Ge2C [P3m1] by revPBE => DOS within ~0.2 eV of E<sub>F</sub> 0.225 states/eV per atom
MoHf<sub>3</sub>N<sub>2</sub> [Amm2, orthorhombic], +3.6% uniaxial strain along [001], other dimensions held by DFT (r2SCAN) => DOS within ~0.2 eV of E<sub>F</sub> 0.508 states/eV per atom
SiGe [P63/mmc] by DFT-PBE => DOS within ~0.2 eV of E<sub>F</sub> 0.371 states/eV per atom, VRH shear modulus G 26.58 GPa, isotropic Young's modulus in the Voigt–Reuss–Hill (VRH) scheme 71.05 GPa, relative total energy (Imm2 phase taken as zero) 325.5 meV atom⁻¹
Cu<sub>2</sub>Te [Fm-3m, cubic] by DFT-PBEsol => DOS within ~0.2 eV of E<sub>F</sub> 0.057 states/eV per atom
WHfN<sub>2</sub> [P-6m2, hexagonal] by DFT-PBE => DOS within ~0.2 eV of E<sub>F</sub> 0.249 states/eV per atom, Fermi velocity averaged over the Fermi surface 2.829 10⁵ m/s
Sc<sub>2</sub>BGe<sub>2</sub> [I4/mmm, tetragonal] by DFT-PBEsol => DOS within ~0.2 eV of E<sub>F</sub> 0.571 states/eV per atom
AlHf<sub>2</sub>B<sub>2</sub> [Cmmm, orthorhombic] by AM05 => DOS within ~0.2 eV of E<sub>F</sub> 0.271 states/eV per atom
TaNb3C2N2 [I4/mmm], -0.5% biaxial strain in the (001) plane by DFT (r2SCAN) => DOS within ~0.2 eV of E<sub>F</sub> 0.396 states/eV per atom, E<sub>strained</sub> − E<sub>unstrained</sub> 1.362 meV atom⁻¹, avg. in-plane stress (+ = tension) -4.023 GPa
Bi<sub>4</sub>Mn<sub>2</sub>MgCa [Pmm2, orthorhombic], at 6 GPa by DFT (r2SCAN) => DOS within ~0.2 eV of E<sub>F</sub> 0.336 states/eV per atom, maximum atom-resolved spin moment 3.996 Bohr magnetons
Ti2CN [P-6m2] by DFT-PBE => DOS within ~0.2 eV of E<sub>F</sub> 0.368 states/eV per atom
Sn<sub>3</sub>Ge<sub>3</sub>Si<sub>4</sub> [Imm2, orthorhombic] by r²SCAN+rVV10 (remark: doubtful) => DOS within ~0.2 eV of E<sub>F</sub> 0.065 states/eV per atom
LaSbN<sub>2</sub>I<sub>2</sub> [Pmm2, orthorhombic] by r²SCAN+D4 (remark: doubtful: the average over energy may be far from the value at the Fermi level itself, and can even change the other way) => DOS within ~0.2 eV of E<sub>F</sub> 0.223 states/eV per atom
PdFe [R-3m, rhombohedral], -1% biaxial strain in the (0001) plane by DFT (LDA) => DOS within ~0.2 eV of E<sub>F</sub> 0.830 states/eV per atom, Fermi velocity averaged over the Fermi surface 4.045 10⁵ m/s, degree of spin polarisation around E<sub>F</sub> -60.64 %, maximum atom-resolved spin moment 2.749 Bohr magnetons [measured: unstrained PdFe (CuAu (L1_0) type, ordered, P4/mmm): ordered moment 2.9 μB (for Fe, extrapolated to 0 K, neutron diffraction and magnetization)]
gamma′-Co<sub>4</sub>N, on the lattice of Mn4N by DFT-PBE => DOS within ~0.2 eV of E<sub>F</sub> 1.298 states/eV per atom, degree of spin polarisation around E<sub>F</sub> -81.76 %, maximum atom-resolved spin moment 1.884 Bohr magnetons [measured: Co4N (Pm-3m): ordered moment 1.48 μB (film, for Co, 300 K, XMCD)]
CrBaSTe [Pmm2, orthorhombic] by DFT (r2SCAN) => DOS within ~0.2 eV of E<sub>F</sub> 0.252 states/eV per atom, degree of spin polarisation around E<sub>F</sub> 100 %, maximum atom-resolved spin moment 3.785 Bohr magnetons
FeTi2S2Se2 [C2/m], at 10 GPa by r²SCAN+rVV10 => DOS within ~0.2 eV of E<sub>F</sub> 0.444 states/eV per atom